With SevenNet-0 (machine-learned potential), we obtain for Ge2BiSbSe5 (#8) (-0.5% uniaxial strain along [100]) (remark: without LO-TO splitting) an ω_max(Γ) of 174 cm⁻¹.
With WC, we obtain for TaNbWMo (I4/mmm) an electronic density of states near the Fermi level (within about 0.4 eV) of 0.725 states/eV per atom.
With r2SCAN meta-GGA, we obtain for PtNiMo2Ti8 (#139) (+0.75% biaxial strain in the (100) plane) an electronic density of states near the Fermi level (within about 0.4 eV) of 1.265 states/eV per atom, an E_strained − E_unstrained of 1.104 meV per atom and a ⟨σ_∥⟩ (tension positive) of 1.443 GPa.
Calculations on In3ZnBa (#107) with DFT (PBEsol) yield an electronic density of states near the Fermi level (within about 0.2 eV) of 0.360 states/eV per atom.
With HSE06 hybrid DFT, we obtain for α-Ta2C (P-3m1) an electronic density of states near the Fermi level (within about 0.2 eV) of 0.210 states/eV per atom and a mean Fermi speed of 5.090 10⁵ m/s.
Calculations on ZnCdBe2Te4 (#156) with HISS+SOC yield a B_0 of 52 GPa.
Calculations on AuPdZr4 (#123) with PET-OMat-S (machine-learned potential) yield an E_form of -0.5 eV/atom.
With PBEsol+D3(BJ), we obtain for Zn2HgCdSe4 (#111) (remark: doubtful: it includes the strain energy of another functional's geometry) an E_form of -0.4 eV/atom.
With rVV10, we obtain for SnGe3O4 (#6) (remark: without LO-TO splitting) an ω_max(Γ) of 616 cm⁻¹.
With HSE06 hybrid DFT, we obtain for Al4AsBi3 (#25) a computed E_g of 0.4 eV.
Calculations on Zn2Sr (#141) with HSE06 hybrid DFT yield a computed E_g of 0.0 eV.
With vdW-DF2, we obtain for Sc3S4 (I4/mmm) (+1.6% biaxial strain in the (100) plane) a volume per atom of 22 Å³ per atom.
With r2SCAN+D3(BJ), we obtain for CsZnAs (C2/m) a volume per atom of 32 Å³ per atom.
With SevenNet-l3i5 (machine-learned potential), we obtain for yttrium selenide fluoride (YSeF) (#129) a volume per atom of 18 Å³ per atom. In the lab, YSeF (Pnma) shows a volume of 21.28 Å³/atom (diffraction).
Calculations on CoMo2Nb3 (#123) with HSE12 yield a volume per atom of 16 Å³ per atom.
With DFT (PBEsol), we obtain for ZnCu3 (#139) a volume per atom of 12 Å³ per atom.